compound	space group	system	theory	remark	result	lab value
HfTiTe4 (hafnium titanium telluride)	P-4m2	-	r2SCAN	-	enthalpy of formation -0.49 eV atom⁻¹	-
Mo3O (molybdenum oxide)	P-31c	-	PBE	-	density of states within about 0.4 eV of the Fermi energy 0.795 states/eV per atom	-
LuGaAl2O6 (lutetium gallium aluminum oxide)	R3	-	MACE-MPA-0 (machine-learned potential)	-	enthalpy of formation -2.98 eV atom⁻¹	-
BN	-	freestanding sheet	MS2	-	calculated band-gap energy 4.93 eV	-
TiNb2TaC4 (titanium niobium tantalum carbide)	P2/m	+1.6% biaxial strain in the (010) plane, other dimensions held	r2SCAN	-	average nearest-neighbor distance 2.234 Å; min. Ta–1NN distance 2.230 Å; longest Ta bond length in the first coordination shell 2.244 Å	-
FeS (iron sulfide)	P4/nmm	+1.6% biaxial strain in the (001) plane, other dimensions held	PBE+D3(BJ)	without LO-TO splitting	highest optical phonon frequency at Γ 405 1/cm	-
VW7N8 (vanadium tungsten nitride)	P3m1	-0.75% uniaxial strain along [0001]	PBEsol	-	a-axis length 5.666 Å; lattice constant c 5.640 Å; crystal density 15.36 g/cc; average nearest-neighbor distance 2.130 Å; min. W–1NN distance 2.129 Å; longest W bond length in the first coordination shell 2.196 Å	-
wurtzite MgSe	-	+4.5% biaxial strain in the (11-20) plane, other dimensions held	PBEsol+D3(BJ)	-	calculated band-gap energy 2.21 eV	unstrained MgSe (zinc blende, F-43m): band gap = 4.05 eV (300 K)
FeCoNi	P2/m	+0.8% uniaxial strain along [001]	PBE	-	density of states within about 0.2 eV of the Fermi energy 0.828 states/eV per atom; spin polarization P close to the Fermi level -62.87 %; maximum local spin moment 2.655 μ_B; E_strained − E_unstrained 0.662 meV/atom; stress along the uniaxial loading direction (positive for tension) 2.417 GPa	-
SnHfS2Se2	P3m1	at 2 GPa	PBE+D3(BJ)	-	wavenumber of the lowest-lying optical phonon at the Brillouin zone centre (negative if imaginary) 28.03 1/cm	-
Pt3PdSi4 (platinum palladium silicide)	Pm	+2.4% biaxial strain in the (100) plane	SevenNet-0 (machine-learned potential)	-	mean atomic volume 15.6 Å^3/atom	-
Cs4RhCuC4 (cesium rhodium copper carbide)	P-3m1	+1.5% biaxial strain in the (11-20) plane	PBEsol	-	mean atomic volume 28.4 Å^3/atom	-
Bi4S3Te3	-	sheet, +0.8% biaxial strain in its plane	PBE+D3(BJ)	-	E_strained − E_unstrained 1.035 meV/atom; mean normal membrane stress (tension positive) 0.653 N/m	-
ε-TiH2	I4/mmm	-	PET-OMat-S (machine-learned potential)	-	mean atomic volume 7.2 Å^3/atom	volume = 7.25 Å³/atom (diffraction)
AlFeNP	P3m1	-	PBE	not the ground state	mean atomic volume 14.9 Å^3/atom	-
GeSn5N8	Pm	-	PBE+D3(BJ)	doubtful: the gap is so narrow that the bands may be inverted	electron effective mass m* 0.13 mₑ	-